formula  space group  case  functional  calculated minimum direct band gap [eV]  experiment
CaGa2P2  P63/mmc, No. 194  (11-20) face, 3.9 Å film  DFT-PBE  0.702  -
LiInO2  R-3m, No. 166  -  PBE0@PBE  4.724  -
3R-AgInO2  -  (11-20) face, 6.6 Å film  HSEsol  1.745  bulk AgInO2 (3-layer polytype, R-3m): smallest direct gap 3.0 eV (powder, diffuse reflectance)
InSe  R3m, No. 160  2D sheet, 3 layers  LDA (VWN)  0.724  bulk InSe (rhombohedral, R3m): smallest direct gap 1.35 eV